Simulation summary

Mo₃TaTi₂(010) surface in Cmmm, film thickness 4.6 Å / WC / calculated band-gap energy 0.0 eV
zirconium nitride chloride (ZrNCl) in R3̄m / DFT (r2SCAN) / calculated band-gap energy 2.1 eV; vs lab value: band gap 2.5 eV
In2O3 in C2/m / HSE06@PBE / calculated band-gap energy 2.5 eV; vs lab value: In2O3 (Ia-3): band gap 2.8 eV (indirect)
SnSiO4 in Cmmm, (010) surface, 16.1 Å film / DFT-PBE / calculated band-gap energy 1.5 eV
Ag₂KAsO₄(100) surface in I4̄2m, film thickness 5.9 Å / DFT (r2SCAN) / calculated band-gap energy 1.3 eV
tetragonal SiS2 in I-42d / HSE06@PBE / calculated band-gap energy 4.3 eV
ordered In₀.₅Ga₀.₅P in P3m1 / hybrid DFT (HSE06) / calculated band-gap energy 1.5 eV; vs lab value: In0.5Ga0.5P (alloy, F-43m): band gap 1.85 eV (direct)
silica (SiO₂) in I4₁/amd, (100) face, film thickness 7.0 Å / r²SCAN+rVV10 / calculated band-gap energy 5.2 eV; vs lab value: bulk SiO2 (quartz, P3121): band gap 9.0 eV (approximate)
Ga₂AlAs₃(112̄0) surface in P3m1, film thickness 6.0 Å / HSE06@PBE / calculated band-gap energy 0.9 eV
GeSi₅(112̄0) surface in P3m1, 3.9-Å-thick slab passivated with hydrogen / PBE0@PBE / calculated band-gap energy 3.5 eV
Sn₃AuZr₅ in P6₃/mcm / DFT-PBE / calculated band-gap energy 0.0 eV
wurtzite aluminum arsenide(112̄0) surface, film thickness 10.0 Å / HSE06@PBE / calculated band-gap energy 2.2 eV; vs lab value: bulk AlAs (cubic, F-43m): band gap 2.16 eV (indirect)
KSrCO3F in P-6m2, (11-20) surface, 7.8 Å film / DFT-PBE / calculated band-gap energy 3.5 eV; vs lab value: bulk KSrCO3F (P-6m2): optical gap 6.36 eV (single crystal, UV transmission cut-off wavelength)
Cr₂CO(112̄0) surface in P6̄m2, film thickness 4.1 Å / AM05 (remark: doubtful) / calculated band-gap energy 0.0 eV
Na2ReI6 in R-3, sheet, 1 layer / DFT-PBE / calculated band-gap energy 1.1 eV
rhombohedral CrCl3 in R-3 / hybrid DFT (HSE06) / calculated band-gap energy 3.9 eV; vs lab value: optical gap 1.76 eV (single crystal, low-temperature absorbance)
ordered Zr₀.₅Ti₀.₅Se₂ in P2/m, two-dimensional (2D) nanosheet, 2-layer slab / r²SCAN+SOC / calculated band-gap energy 0.0 eV
MnFe2 in Cmmm, (010) surface, 6.0 Å film / DFT-PBE (remark: doubtful) / calculated band-gap energy 0.0 eV
YSc2N3 in Cmcm, (001) surface, 11.7 Å film / B3LYP / calculated band-gap energy 1.6 eV
ordered Mg₀.₅Cd₀.₅S(112̄0) surface in P3m1, film thickness 4.1 Å / DFT (LDA) / calculated band-gap energy 2.8 eV
ZnZr₂ in I4/mmm / DFT-PBE / calculated band-gap energy 0.0 eV
wurtzite zinc sulfide(101̄0) surface, film thickness 6.6 Å / GLLB-SC / calculated band-gap energy 4.2 eV; vs lab value: bulk ZnS (2H, P63mc): band gap 3.91 eV (2 K, gap at Gamma)
Y2Sc3AlN6 in C2/m, (010) surface, 9.7 Å film / B3LYP / calculated band-gap energy 2.0 eV
antimony trisulfide (Sb₂S₃) in Pnma, two-dimensional (2D) nanosheet, 2-layer slab / HSE06@PBE (remark: doubtful: the step to a band edge, which was taken from another method's bands, may not hold here) / calculated band-gap energy 1.8 eV; vs lab value: bulk Sb2S3 (orthorhombic, Pnma): band gap 1.7 eV (300 K)